Calculations on Co2Ni2CuPd (P3m1) (2 + 2 superlattice) with PBE yield a density of 9.369 g/cm³, a mean distance to the nearest neighbour of 2.488 Å, a lattice constant a of 2.577 Å, a lattice constant c of 24.97 Å, a mean distance from Cu to its 12 nearest neighbours of 2.566 Å and a mean distance from Pd to its 12 nearest neighbours of 2.624 Å.
Calculations on ordered Cd0.5Zn0.5Te (I-42d, tetragonal) with HSE06@PBE yield a calculated band gap of 1.76 eV.
Calculations on Ga3AlAs4 (Amm2) with PBEsol yield a hole mass (harmonic mean over directions) of 0.104 m_e.
Calculations on a freestanding sheet of SnS2 (tin disulfide) (bilayer, parallel stacking, S above subsurface S) with PBEsol+D3 yield an ionization potential of 6.79 eV.
With PBE+D3, we obtain for ordered Al0.5Ga0.5P (P-4m2, tetragonal) (SL with (m, n) = (2, 2)) a hole mass (harmonic mean over directions) of 0.274 m_e.
With r2SCAN, we obtain for Hg1 S1 Se1 Zn1 (P3m1, trigonal) a formation energy of -0.53 eV per atom.
With PET-MAD-S 1.6 (machine-learned potential), we obtain for Br3 Cl3 Cs2 Sn1 (R-3m, rhombohedral) (SL with (m, n) = (2, 2)) a formation energy of -1.69 eV per atom.
Calculations on CsSnClBr2 (P4/mmm) with WC yield a calculated band gap of 0.38 eV. In experiments on CsSnClBr2 (alloy, Pm-3m), the band gap is 2.1 eV (diffuse reflectance).
With r2SCAN+rVV10, we obtain for B1 C1 Hf1 Ti1 (Pc, monoclinic) (SL with (m, n) = (2, 2)) a density of states within about 0.4 eV of the Fermi level of 0.283 states/eV per atom.
Calculations on zinc-blende aluminum arsenide (F-43m, cubic) with LDA yield a bulk modulus of 74 GPa. As measured, AlAs (F-43m) has a bulk modulus of 75.3 GPa.
With SCAN, we obtain for C1 N1 Ta1 W1 (Pmm2, orthorhombic) (remark: doubtful: it includes the strain energy of another functional's geometry) a formation energy of -0.67 eV per atom.
With r2SCAN+D3(BJ), we obtain for a freestanding sheet of Se1 Sn1 Te1 (parallel-stacked bilayer, Te on top of Sn) (remark: doubtful) a work function of 5.53 eV.